Calculated properties

At the DFT (PBE) level, the (010) surface of MnP-type PtSi (7.3 Å film) shows a work function of 4.86 eV. Measurements on PtSi (Pnma) find a work function of 4.97 eV.
At the r2SCAN meta-GGA level, the (110) surface of InP (12.6 Å film) shows an ionization potential of 5.43 eV. In experiments on it, the ionisation energy is 5.69 eV ((110) face, photothreshold).
At the r2SCAN meta-GGA level, the (110) surface of W (Im-3m) (13.4 Å film) shows a density of states within about 0.2 eV of the Fermi level of 0.546 states/eV per atom.
At the r²SCAN+rVV10 level, MoSeTe (P6_3mc) shows a volume of 23.0 Å³ per atom.
At the DFT (PBEsol) level, the point defect v_La× in LaP5 (P2_1/m) (36-atom cell, La-rich) shows a formation energy of 5.12 eV.
According to DFT (PBE), a 2D form of WMoS2Te2 has a hole mass (harmonic mean over directions) of 4.384 m_e.
At the PBE+U level, Cu2In2STeSe2 (C2) (remark: doubtful: the gap is so narrow that the bands may be inverted) shows a mean electron effective mass of 0.05 electron masses.
According to DFT (PBE), the (001) surface of NiCu5 (P2/m) (6.2 Å film) has a surface energy of 1.33 J/m².
According to DFT (PBEsol), the (001) surface of PdSeS (P2_1/c) (11.1 Å film) has a work function of 5.09 eV.
According to rigid-ion Morse (force field), SnSiO4 (I4_1md) has a volume of 10.2 Å³ per atom.
According to DFT (PBE), A15 Nb3Ge (remark: doubtful) has a density of states within about 0.4 eV of the Fermi level of 1.054 states/eV per atom.
At the MACE-MPA-0 (machine-learned potential) level, Al2TaNbO8 (Cm) (remark: doubtful: the cell and its end members may not have kept one structure) shows an energy of mixing from AlTaO4 and AlNbO4 in the Cmc21 structure of 1.957 meV/atom.
According to DFT (PBE), a (100) surface slab of PtGe2 (about 12 Å thick, with Al for the outermost Ge) has a work function of 4.29 eV.
According to PET-OMat-S (machine-learned potential), SnPbSi4Ge6 (C2) has a volume of 24.9 Å³ per atom.
According to MS2, Ga (Cmce) (remark: doubtful) has a mean Fermi velocity of 7.332 10⁵ m/s.
According to r²SCAN0, P substituting for Se (site 1 of 5) in SnSSe (P3m1) (6.67% P) (remark: doubtful: the run may have ended in a false, metastable or unconverged electronic or spin state) has a calculated widest gap near the Fermi level of 1.109 eV, a calculated gap between filled and empty levels of 0.000 eV, a net spin moment of the cell of 0.000 μB and a largest spin moment on one atom of 0.000 μB. When SnSSe (alloy, P-3m1) is measured, the band gap is 1.59 eV (nanostructure, diffuse reflectance).
According to PET-MAD-S 1.6 (machine-learned potential), the (010) surface of Ag2GeS3 (Cmc2_1) (10.4 Å film) has a surface energy of 0.27 J/m².
According to DFT (PBEsol), the (111) surface of RhAl3 (Pm-3m) (17.7 Å film) has a surface energy of 0.76 J/m².
At the DFT (PBEsol) level, CdZnO2 (Pmmm) shows a formation energy of -1.19 eV per atom.
According to DFT (PBE), the (11-20) surface of alpha-LiAlO2 (R-3m) (4.2 Å film) has an ionization potential of 5.20 eV.
According to DFT (PBE), ZnSnAsSb (R3m) has a density of states within about 0.4 eV of the Fermi level of 0.080 states/eV per atom.
According to DFT (PBE), the point defect Zr_Ti in HfTiCO (R3m) (1 in 7) (remark: doubtful: it includes the strain energy of another functional's geometry) has a substitution energy of -0.03 eV.
At the r²SCAN+rVV10 level, As substituting for P (next to 2 Mo and 4 Ta) in Ta2WMoP4 (Cm) (12.5% As) shows a density of states within about 0.4 eV of the Fermi level of 0.397 states/eV per atom.
According to DFT (PBE), Ru2PAs (Pmc21) has a density of states within about 0.2 eV of the Fermi level of 0.543 states/eV per atom, a shear modulus (Hill average) of 76.13 GPa and a Young's modulus (Hill average) of 198.1 GPa.